Simulation summary

rhombohedral Bi2Sb2S3 [#166]
functional: r2SCAN+rVV10
lowest antisite pair formation energy: 0.44 eV

SnS3 [P21/m]
functional: r2SCAN+rVV10
particle elongation (Gibbs–Wulff construction): 1.95
Wulff shape flatness: 1.225
fractional area of the dominant set of symmetry-equivalent faces on the Wulff polyhedron: 28 %
average surface energy of the equilibrium crystal shape: 0.26 J m-2
ΔE_f (5 nm particle): -0.152 eV/atom
sphericity of the equilibrium crystal shape: 0.85

tetragonal PbBiS2F [#129], scheme: MBD-FI, parts: layers
functional: HSE06+TS (on r2SCAN+rVV10's structures)
HSE06+TS exfoliation energy: 37.2 meV Å⁻²

monoclinic KGdCuO3 [#11]
functional: r2SCAN+U+rVV10
V/N: 15 Å^3/atom

PbSe3 [P21/m]
functional: optB86b-vdW
magnetic moment: 0.0 Bohr magnetons per atom

La3MgCu3 [Cmcm]
functional: DFT (r2SCAN)
density: 6.20 g/cc
decomposition energy (negative if stable): 36 meV/atom
cohesive energy per atom: 3.73 eV/atom
DOS at E_F: 0.77 per eV per atom

Ta11Ga4 [P2/m]
functional: DFT (r2SCAN)
V/N: 17 Å^3/atom

hexagonal BaAgZn [#194]
functional: DFT (r2SCAN)
V/N: 29 Å^3/atom

4H-Ge [P63/mmc]
functional: the study of doping limits (r2SCAN, against HSE06's band edges)
E_CBM − E_pin for n-type doping: -0.57 eV
p-type Fermi-level pinning energy above the valence-band maximum: -1.66 eV
lesser of the p-type doping limit above E_V and the n-type doping limit below E_C: -1.66 eV

orthorhombic YSeBr [#59]
functional: DFT (r2SCAN)
density: 4.25 g/cc
decomposition energy (negative if stable): -8 meV/atom
cohesive energy per atom: 4.85 eV/atom

tetragonal Ag2MgSnSe4 [#121], (001) surface
functional: r2SCAN+rVV10
remark: may be polar
E_surf: 1.0 J m-2

SrIn3 [P63/mmc], (10-10) surface
functional: DFT (r2SCAN)
work function φ: 3.1 eV

monoclinic Cu16In7SbO32 [#5]
functional: DFT (r2SCAN)
largest atom-resolved magnetic moment: 0.58 μB
saturation magnetization: 0.00 T
energy advantage of parallel spin alignment over the best alternative arrangement: -5 meV per magnetic atom

h-ZrRuAs, (20-21) surface
functional: r2SCAN+rVV10
E_surf: 1.9 J m-2

zinc-blende GaAs [F-43m]
functional: hybrid DFT (HSE06)
formation energy per atom: -0.5 eV/atom
experimental value: formation enthalpy = -71 kJ/mol

VNi4Zn3 [I4/mmm]
functional: DFT (r2SCAN)
G: 45 GPa
modulus of elasticity: 123 GPa

MgB9N [R-3m], interstitial O
functional: the study of a defect (r2SCAN, against HSE06's band edges)
ΔE_f of the defect at midgap under optimal growth conditions for its formation: 3.04 eV
interstitial formation energy at mid-gap (elemental reference): -1.65 eV

β-Ga2O3 [C2/m], interstitial Ni
functional: r2SCAN, against HSE06's band edges
donor level below the CBM: 0.75 eV
depth of the defect's deepest level from the nearer band edge: 2.00 eV

monoclinic InGaSnO5 [#10]
functional: DFT (r2SCAN)
calculated smallest direct band-gap energy E_g,dir: 2.21 eV

hexagonal PrPdSb [#194]
functional: DFT (PBEsol)
remark: 4f moments left out
magnetic moment: 0.0 Bohr magnetons per atom

antiperovskite Mn3InN [Pm-3m]
functional: DFT (r2SCAN)
magnetic moment: 0.7 Bohr magnetons per atom
experimental value: saturation moment per atom = 0.618 μB (perovskite, ferromagnetic, per Mn atom)

monoclinic Ho5SbTe5 [#12]
functional: r2SCAN+rVV10
G: 35 GPa
modulus of elasticity: 88 GPa

tetrarooseveltite (bismuth arsenate)
functional: hybrid DFT (HSE06)
calculated bandgap energy: 4.4 eV

monoclinic Zn2Te3O8 [#15]
functional: hybrid DFT (HSE06)
V/N: 15 Å^3/atom
experimental value: volume = 14.82 Å³/atom (diffraction)